First-principles data

According to r2SCAN, Hf1 N2 Zn1(01$\bar{1}$1) surface [P3m1, trigonal] has a surface energy of 1.47 J/m².

At the r2SCAN+rVV10 level, the (31-1) surface of InGaTe3 [Cc] shows a surface energy of 0.44 J/m².

According to HSE06, Al1 Ge1 Li3 O5 [Pna2$_1$, orthorhombic] has a computed band gap of 6.05 eV.

According to r2SCAN+rVV10, As7 Li2 Ni12 [P$\bar{6}$, hexagonal] (face: (0 0 1)) has a share of the equilibrium shape on {0001} of 0.0 %.

According to r2SCAN, Ba5 Hg3 O1(001) surface [P4/nmm, tetragonal] (remark: on the BaO side of (001), with the saddle 0.37 eV below the gas) has a barrier to splitting gaseous NH3 in r2SCAN of 0.00 eV.

According to r2SCAN+rVV10, BaDyCuTe3 [Cmcm] has a volume of 30.7 Å³ per atom.

At the r2SCAN+U level, In11 Mn1 O48 W12 [Cmmm, orthorhombic] shows a density of 8.23 g/cm³ and an energy above competing phases of 15 meV/atom.

According to r2SCAN+rVV10, Al2 Mg1 O6 Si1 [R3, rhombohedral] has a bulk modulus of 244 GPa.

At the PBEsol ΔSCF, scaled to measurement level, B2 La1 O6 Y1 [Pmn2$_1$, orthorhombic] shows an estimated energy of Ce³⁺'s lowest 4f-5d absorption of 3.66 eV.

According to r2SCAN, Au2 B4 Hf2 Ti1(001) surface [Immm, orthorhombic] has a surface energy of 1.67 J/m².

According to HSE06, Ac1 Al2 O6 Pr1 [Fm$\bar{3}$m, cubic] (remark: 4f levels left out) has a computed least direct gap of 4.83 eV.

According to the study of doping limits (r2SCAN+rVV10, against HSE06's band edges), Cd1 Mg1 Se4 Zn2 [I$\bar{4}$2m, tetragonal] has a p-type doping limit above the valence-band top of -0.08 eV, a n-type doping limit below the conduction-band bottom of -0.19 eV and a higher doping limit of -0.08 eV.

According to r2SCAN+rVV10, RbTh2Sb3 [P-3m1] has a volume of 37.2 Å³ per atom.

At the HSE06 level, (CH$_4$)$_8$(CS$_2$) [C2, monoclinic] shows a computed least direct gap of 4.55 eV.

According to RPBE, Pd5 S2(100) surface [C2/c, monoclinic] has a work function of 5.04 eV.

According to r2SCAN+rVV10, Bi2 Pt1 Sr3(102) surface [Pnma, orthorhombic] has a work function of 2.94 eV.